Simulation summary

Within Boltzmann equation in PET-MAD, on a structure that the potential relaxed and DFT didn't, BiGaO4 (I41md) (temperature: 300) is found to have a mean lattice thermal conductivity at 300 K by the Boltzmann equation in a learned potential of 10.35 W/(m K), a lattice thermal conductivity in its best direction at 300 K by the Boltzmann equation in a learned potential of 13.18 W/(m K), a lattice thermal conductivity in its worst direction at 300 K by the Boltzmann equation in a learned potential of 8.93 W/(m K), a ratio of the best direction's lattice thermal conductivity to the worst's at 300 K by the Boltzmann equation in a learned potential of 1.48, a mean lattice thermal conductivity with one isotope of each element at 300 K by the Boltzmann equation in a learned potential of 10.38 W/(m K) and a mean width of the phonons, as a share of their frequency, at 300 K by the Boltzmann equation in a learned potential of 1.7 %. BaHgIn2P2 (R-3m) was studied in r²SCAN, where its density equals 5.77 g/cm³ and its cohesive energy equals 2.92 eV/atom. Within r2SCAN+rVV10, Ca₄NF₅ (Immm) is found to have a formation energy of -3.46 eV/atom. Within r2SCAN+rVV10, TiO(OH)₂ (Amm2) is found to have a volume of 8.6 Å³/atom. Within r²SCAN, Mg₂Tl intermetallic (I4₁/amd) is found to have a density of 6.09 g/cm³, an energy above competing phases of 26 meV/atom, a cohesive energy of 1.87 eV/atom and a states at Fermi level of 0.35 per eV per atom. When Mg2Tl (Fe2P type, P-62m) is measured, the density is 6.05 g/cm³ (powder, X-ray density). hexagonal YGaO₃ (P6₃cm) was studied in r²SCAN, where its density-of-states mass of the electrons equals 0.41 mₑ, its electron mass in the lightest direction equals 0.39 mₑ, its electron mass in the heaviest direction equals 0.46 mₑ, its electrons' distance to the next band at their edge equals 1.18 eV, its density-of-states mass of the holes equals 13.09 mₑ and its hole mass in the lightest direction equals 2.30 mₑ. Within r²SCAN, the lithium hafnium molybdenum nitride Li₁₀Hf₂MoN₈ (C2/m) is found to have a mean electron effective mass of 1.16 m_e. Within DD-r2SCANH with spin-orbit coupling, LuY(BO₃)₂ (R3̄) is found to have an excess of the least direct gap over the band gap by DD-r2SCANH of 0.23 eV. LiPt₂ intermetallic (Fd3̄m) was studied in r²SCAN, where its volume equals 16.7 Å³/atom. Experiment gives it a volume of 18.29 Å³/atom (diffraction). Within r²SCAN, Ba₂Ge₂HF (Amm2) is found to have a volume of 24.5 Å³/atom. Within GGA-PBEsol, the calcium rhenium silicide CaRe₂Si₂ (I4/mmm) is found to have a spin polarisation of the current, negative for the minority spin of 0.0 %. Ca3Sc2Ti3O12 (Ia-3d) was studied in r²SCAN, where its density equals 3.57 g/cm³, its energy above competing phases equals 2 meV/atom and its cohesive energy equals 6.67 eV/atom. Within r2SCAN+rVV10, In2TiOF4 (Pnma) is found to have a volume of 16.0 Å³/atom. Within r²SCAN, LiPd₂Ga₃ intermetallic (P3̄m1) is found to have a net magnetic moment of 0.00 μB/atom. Within GGA-PBEsol, Nb₂BAs (P6₃/mmc) is found to have a phonon-limited resistivity at 300 K of 26.2 μΩ cm. Within the Bethe-Salpeter equation (on r2SCAN's bands, from G0W0's gap), K₂Ge₃O₇ (P4₂/mnm) is found to have a calculated photon energy of the first bright exciton (counted from G0W0's gap) of 4.86 eV. LiBeGe2P (P3m1) was studied in r²SCAN (remark: without LO-TO splitting), where its highest zone-center phonon frequency equals 539 cm-1. the lithium bismuth oxide Li₃BiO₄ (P4₂/mnm) was studied in r2SCAN, averaged at 300 K, where its mean hole mass equals 3.78 mₑ. Li4CdP2 (R3m) was studied in r2SCAN+rVV10 with independent particles and r2SCAN+rVV10's gap, at long wavelengths, where its long-wave birefringence by independent particles equals 0.006 and its long-wave refractive index by independent particles equals 2.88. Within r²SCAN, ScHfN2 (R-3m) is found to have a ratio of the second-greatest to the greatest of the three principal plasma energies of 1. Within r2SCAN+rVV10 with independent particles and HSE06's gap, where absorption reaches 1 per μm, NaIBr₂ (R3̄m) (remark: by direct transitions alone, 0.65 eV above the indirect gap) is found to have a photon energy at which absorption reaches 1 per μm of 2.67 eV. KBO₂ (R3̄c) was studied in r²SCAN (remark: without LO-TO splitting), where its highest zone-center phonon frequency equals 1548 cm-1. Within GGA-PBEsol, Tc6RuRh (P-6m2) is found to have a logarithmic mean energy of the phonons that couple of 21.1 meV, a London penetration depth without defects of 40 nm, a coherence length without defects of 74 nm, a spread of the superconducting gap over the Fermi surface of 56 % and a product of λ and the phonons' mean square energy of 333 meV². CsSnI₂Cl (Pnma) was studied in r2SCAN+rVV10, where its net magnetic moment equals 0.00 μB/atom.